## FeB-type TiSi (space group Pnma)
optB86b-vdW results
formation energy per atom: -0.8 eV/atom
measured: formation enthalpy -39.2 kcal/mol (298 K)

## orthorhombic GeLi4S4 (space group Pnma)
HSE06+D3 results
formation energy per atom: -1.2 eV/atom

## rhombohedral Fe3Y (space group R-3m)
LAK results
formation energy per atom: 0.1 eV/atom

## antifluorite Na2Se
vdW-DF2 results
formation energy per atom: -1.2 eV/atom
measured: formation enthalpy -343 kJ/mol (cubic, 298 K)

## orthorhombic AlClO (space group Pmmn)
r2SCAN results
formation energy per atom: -2.6 eV/atom
measured: formation enthalpy -794.8 kJ/mol (powder, 298 K, solution calorimetry)

## α-As2Te3 (space group C2/m)
AM05 results
formation energy per atom: 0.0 eV/atom
measured: formation enthalpy -37.7 kJ/mol (monoclinic, 298.15 K)

## tetragonal F4Sn (space group I4/mmm)
SCAN results
formation energy per atom: -2.6 eV/atom
measured: formation enthalpy -1188 kJ/mol (298.15 K)

## rhombohedral CCoO3 (space group R-3c)
r2SCAN results
formation energy per atom: -1.4 eV/atom
measured: formation enthalpy -725.1 kJ/mol (298 K)